DFT results

Calculations on tetragonal CoBe4 in I4/m with OFR2 yield an E_f of -0.2 eV/atom.
Calculations on Ho4Ir3 in R-3m with r2SCAN+D4 yield an E_f of -0.9 eV/atom.
With r2SCAN+rVV10, we obtain for rhombohedral In3Se in R-3m an E_f of -0.3 eV/atom.
Measurements on PbMoO4 (I41/a) find a formation enthalpy of -1051.9 kJ/mol (wulfenite, 298.15 K). With r2SCANh, we obtain for wulfenite (lead molybdate) in I41/a an E_f of -1.9 eV/atom.
With r2SCAN, we obtain for orthorhombic Ca3Ga4 in Immm an E_f of -0.6 eV/atom.
Calculations on tetragonal La3CuN3 in P4/mmm with r2SCAN+rVV10 yield an E_f of -1.3 eV/atom.
Calculations on hexagonal Sc3Zr2Sb3 in P63/mcm with r2SCAN+rVV10 yield an E_f of -0.9 eV/atom.
Calculations on CuPt-ordered GaAlAs2 with r2SCAN+rVV10 yield an E_f of -0.5 eV/atom.
With r2SCAN, we obtain for SmCoSi in P4/nmm an E_f of -0.7 eV/atom.
Calculations on orthorhombic Cr2Mo3O12 in Pbcn with r2SCAN+U yield an E_f of -2.1 eV/atom.
Calculations on Cr in Im-3m (no spin) with r2SCAN yield an E_f of 0.3 eV/atom.
Experimentally, AgSbTe2 (Fm-3m) has a formation enthalpy of -44.5 kJ/mol, or -0.115 eV/atom (298 K, EMF). Calculations on L11 silver antimony telluride with optB86b-vdW yield an E_f of -0.1 eV/atom.
With r2SCAN, we obtain for ω-tungsten diboride an E_f of -0.3 eV/atom.
With r2SCAN+rVV10, we obtain for monoclinic Ag2CdGeSe4 in Pc an E_f of -0.4 eV/atom.
With r2SCAN, we obtain for orthorhombic Fe4Zn in Fmmm an E_f of 0.0 eV/atom.
In the lab, SiO2 (quartz α) shows a formation enthalpy of -910.9 kJ/mol. Calculations on keatite silica with r2SCAN yield an E_f of -3.0 eV/atom.
Calculations on Tl2InGaTe4 in I-42m with r2SCAN+rVV10 yield an E_f of -0.5 eV/atom.
With r2SCAN+rVV10, we obtain for Sr2MnAs2 in Ibam an E_f of -1.2 eV/atom.
With HSE06, we obtain for tetragonal Sr4ZrTi3O12 in I4mm an E_f of -3.3 eV/atom.
With r2SCAN+rVV10, we obtain for monoclinic Zn3SbI3 in Pm an E_f of -0.4 eV/atom.
Calculations on hexagonal LaGaBi2 in P6/mmm with r2SCAN yield an E_f of -0.7 eV/atom.
With r2SCAN, we obtain for Ta4Ga2C in C2/m an E_f of -0.4 eV/atom.
With r2SCAN+rVV10, we obtain for orthorhombic CoHf6N4 in Cmcm an E_f of -1.6 eV/atom.
Calculations on monoclinic Y4CN in C2/m with r2SCAN yield an E_f of -0.8 eV/atom.
Calculations on triclinic Ba3Ga4O9 in P-1 with HSE06 yield an E_f of -2.4 eV/atom.
With r2SCAN+D4, we obtain for trigonal Bi4GeSe4 in P-3m1 an E_f of -0.3 eV/atom.
Calculations on monoclinic CuAlSeS in Cc with r2SCAN+rVV10 yield an E_f of -0.8 eV/atom.
With r2SCAN, we obtain for tetragonal Ag2InGaTe4 in I-4 an E_f of -0.4 eV/atom.
Calculations on tetragonal Ag2ZnGeTe4 in I-4 with r2SCAN+rVV10 yield an E_f of -0.2 eV/atom.
Calculations on monoclinic Mn4H7 in P21/m with r2SCAN+rVV10 yield an E_f of -0.1 eV/atom.
With HSE06, we obtain for rhombohedral YSc(BO3)2 in R-3 an E_f of -3.2 eV/atom.
In experiments on LaCrO3 (Pnma), the formation enthalpy is -1536 kJ/mol (298.15 K, from solid-state cell emf measured at 875-1175 K). Calculations on orthorhombic lanthanum chromite in Pnma with r2SCAN yield an E_f of -3.2 eV/atom.